| Compound | Space group | Case | measured | Theory | Remark | Result |
|---|---|---|---|---|---|---|
| gallium(III) nitride | P63/mmc, #194 | - | GaN (wurtzite, P63mc): Debye temperature = 600 K | PET-OMat-S (machine-learned potential) | - | Debye characteristic temperature from elastic data 527.1 K |
| FeCo5Pt6 | Cmmm | +3% biaxial strain in the (001) plane | - | MACE-MPA-0 (machine-learned potential) | - | V/N 14.2 Å³ per atom |
| In4Ga3PAs6 | R3m, #160 | uniaxial strain ∥ [0001]: -1.5%, transverse dimensions constant | - | DFT-PBE | - | strain energy per atom 2.155 meV/atom; tension-positive uniaxial stress -1.679 GPa |
| In3P2As | P3m1, #156 | - | - | DFT-r2SCAN | - | E_form -0.38 eV per atom |
| magnesium ferrite | I41/amd, #141 | uniaxial strain ∥ [100]: -2.4%, transverse dimensions constant | - | PET-OMat-S (machine-learned potential) | doubtful | strain energy per atom 5.387 meV/atom; tension-positive uniaxial stress -6.551 GPa |
| In2Ge2O7 | Fd-3m | -1.2% uniaxial strain along [111] | unstrained In2Ge2O7 (C2/m): volume = 12.73 Å³/atom (300 K, diffraction) | DFT-PBE | - | V/N 10.9 Å³ per atom |
| elemental iron | I4/mmm, #139 | +2.4% equibiaxial strain in (001), other strain components zero | unstrained Fe (γ (fcc)): ordered moment = 0.7 μB (for Fe, precipitates in fcc copper, 1.5-4.6 K, neutron diffraction) | DFT-r2SCAN | - | density of states N(E) averaged over approximately EF ± 0.4 eV 1.163 states/eV per atom; largest atomic spin magnetic moment 2.576 Bohr magnetons; strain energy per atom 13.23 meV/atom; average in-plane stress (tensile positive) 7.126 GPa |
| CrMnP2 | P-3m1, #164 | - | - | SCAN | doubtful | net spin moment 0.22 μ_B/atom |